First-principles data

DFT-HSE06 gives K2AgAsSe4 [I-42m] a theoretical smallest direct band-gap energy Eg,dir of 1.49 eV.
DFT-HSE06 gives NaMgAlF6 [R3] a theoretical smallest direct band-gap energy Eg,dir of 9.63 eV.
DFT-r2SCAN predicts that SrEu2Cl6 [P-3] has a theoretical smallest direct band-gap energy Eg,dir of 1.24 eV.
DFT-HSE06 gives Ba4XeF14 [I4/m] a theoretical smallest direct band-gap energy Eg,dir of 4.16 eV and a volumetric mass density of 5.33 g/cm³.
DFT-HSE06 gives BaInAlSe4 [I222] a theoretical smallest direct band-gap energy Eg,dir of 3.37 eV.
In experiments on FeS (P-62c), the band gap is 0.1 eV (p-type). DFT-r2SCAN predicts that FeS [I-4m2] has a theoretical smallest direct band-gap energy Eg,dir of 0.43 eV.
DFT-HSE06 predicts that LiMgF3 [R3c] has a theoretical smallest direct band-gap energy Eg,dir of 10.02 eV, a volumetric mass density of 2.93 g/cm³ and a signed distance to the hull of all other phases (positive above) of 10 meV atom⁻¹.
In the lab, CuBS2 (I-42d) shows a band gap of 3.61 eV (powder, UV-Vis diffuse reflectance). r2SCANh gives CuBS2 [P-4m2] a theoretical smallest direct band-gap energy Eg,dir of 1.79 eV, a volumetric mass density of 4.08 g/cm³ and a signed distance to the hull of all other phases (positive above) of 97 meV atom⁻¹.